[DFT (PBE)] Ag6 Cd5 Li1 Sn4 [Fmm2]: calculated band gap = 0.0 eV
[DFT (LDA)] Cd1 O3 Zn2 [P31m] (remark: doubtful: the gap is so narrow that the bands may be crossed or inverted): calculated band gap = 0.1 eV
[HSEsol] Mo1 Te4 W1 [Cm], atomically thin sheet, 1L: calculated band gap = 1.5 eV
[DFT (r2SCAN)] Nb1 O4 W1 [P4̄2₁m], (1 0 0) surface plane, 7.4 Å thick film: calculated band gap = 0.0 eV
[HSE06@PBE] AlIn3N4 [P-43m]: calculated band gap = 1.5 eV
[DFT (r2SCAN)] alpha-quartz silica [P3₂21]: calculated band gap = 6.6 eV [measured: band gap = 8.9 eV (hexagonal, direct)]
[DFT (r2SCAN)] N3 O1 V4 [Pm3̄m]: calculated band gap = 0.0 eV
[HSEsol] Al1 B2 P3 [P3m1], (112̄0) surface plane, 8.5 Å thick film: calculated band gap = 1.1 eV
[hybrid DFT (HSE06)] BiSbSe3 [R3m], sheet, 1 layer: calculated band gap = 1.2 eV
[DFT (LDA)] As2 Ga1 In1 [P3m1], (112̄0) surface plane, 6.3 Å thick film: calculated band gap = 0.8 eV [measured: Ga0.5In0.5As (alloy, F-43m): band gap = 0.72 eV (polycrystal, 300 K, direct, n = 5e16 to 2.5e18 cm-3, photoconductivity)]
[HSE06@PBE] B2 N1 P1 [P3m1]: calculated band gap = 1.1 eV
[DFT (PBEsol)] Si (silicon), (0 0 1) surface plane, H-terminated 8.2 Å slab: calculated band gap = 1.4 eV [measured: bulk Si (diamond cubic, Fd-3m): band gap = 1.12 eV (300 K, absorptance spectroscopy with Tauc analysis)]
[DFT (PBE)] Cd1 Li2 O4 Si1 [C222₁]: calculated band gap = 2.9 eV
[PW91] Ge2 Si3 Sn1 [Imm2], (0 1 0) surface plane, H-terminated 8.1 Å slab: calculated band gap = 0.9 eV
[DFT (PBEsol)] Ni1 Pt1 Ru2 [Cm], (0 1 0) surface plane, 6.6 Å thick film: calculated band gap = 0.0 eV
[GLLB-SC] 2H-zinc selenide, (101̄0) surface plane, 10.5 Å thick film: calculated band gap = 3.0 eV [measured: bulk ZnSe (wurtzite, P63mc): band gap = 2.8 eV (300 K, direct)]
[hybrid DFT (HSE06)] CuPt-ordered In₂AsSb [R3m]: calculated band gap = 0.0 eV [measured: InAs0.50Sb0.50 (alloy, zinc blende, F-43m): band gap = 0.11 eV (film, 5 K, magneto-infrared transmission)]
[DFT (r2SCAN)] As2 Ga5 P3 [I4̄m2], (1 0 0) surface plane, 5.9 Å thick film: calculated band gap = 0.6 eV [measured: bulk GaAs0.4P0.6 (alloy, F-43m): band gap = 2.1 eV (300 K)]
[DFT (PBEsol)] Cd3 Hg1 Te5 Zn1 [Cm], (0 1 0) surface plane, 4.5 Å thick film: calculated band gap = 1.9 eV
[HSE06+D3(BJ)-ATM] YNbO4 [P21], (100) surface, 15.3 Å film: calculated band gap = 4.0 eV [measured: bulk YNbO4 (C2/c): band gap = 4.1 eV (powder, absorption edge and luminescence excitation)]
[DFT (PBEsol)] Fe2Ni3 [R-3m], (10-11) surface, 6.4 Å film: calculated band gap = 0.0 eV
[DFT (PBEsol)] CdCoF4 [Cmmm]: calculated band gap = 0.2 eV
[revPBE] Cu1 Ir1 [P4/mmm]: calculated band gap = 0.0 eV
[DFT (r2SCAN)] Al1 B1 Ga2 P4 [Cm]: calculated band gap = 1.1 eV
[hybrid DFT (HSE06)] Ag1 Ga1 S1 Se1 [I2₁2₁2₁]: calculated band gap = 1.8 eV [measured: Ag1 Ga1 S1 Se1 (alloy, I-42d): band gap = 2.33 eV (nanostructure, UV-vis absorption edge extrapolation)]
[PBE0@PBE] Bi2 S1 Sb2 Se1 Te4, atomically thin sheet: calculated band gap = 1.7 eV
[hybrid DFT (HSE06)] WS₃ (tungsten trisulfide) [P4/ncc], atomically thin sheet, 1L: calculated band gap = 1.7 eV
[rev-vdW-DF2] CrBr₃ (chromium tribromide) [R3̄]: calculated band gap = 1.3 eV [measured: optical gap = 1.68 eV (4.2 K, optical absorption)]
[HSE06@PBE] orthorhombic germanium monosulfide [Pnma], atomically thin sheet, 2 ML: calculated band gap = 2.0 eV [measured: GeS (Pnma): band gap = 1.6 eV (nanostructure, 60 layers, absorption edge)]
[DFT (LDA)] KAlTe2 [I4/mcm]: calculated band gap = 1.5 eV
[PBE+D3(BJ)] Hf1 S1 Se1 [C2/m], atomically thin sheet, 3 ML: calculated band gap = 0.6 eV
[DFT (r2SCAN)] K1 N1 Na1 P1 Pb1 [Pmm2]: calculated band gap = 0.0 eV